Calculations on PbTa$_{4}$C$_{4}$Sn (space group P3m1) (lattice fixed to that of GeTa$_{4}$C$_{4}$Sn) with GGA-PBEsol yield a DOS near E$_{F}$ (about ±0.2 eV) of 0.218 states/eV per atom.
With GGA-PBE, we obtain for Li$_{3}$AlAs$_{2}$Mo$_{2}$O$_{14}$ (space group P-1) (-2.4% [001] uniaxial strain) an atomic volume of 11 Å³/atom. Experimentally, unstrained Li3AlAs2Mo2O14 (P-1) has a volume of 11.31 Å³/atom (298 K, diffraction).
With MACE-MPA-0 (machine-learned potential), we obtain for Al3P2As (space group Imm2) (remark: without LO-TO splitting) a highest phonon wavenumber at q = 0 (without LO–TO splitting) of 412 cm⁻¹.
Calculations on PdCdP$_{4}$ (space group Pc) with PET-MAD-S 1.6 (machine-learned potential) yield an atomic volume of 18 Å³/atom.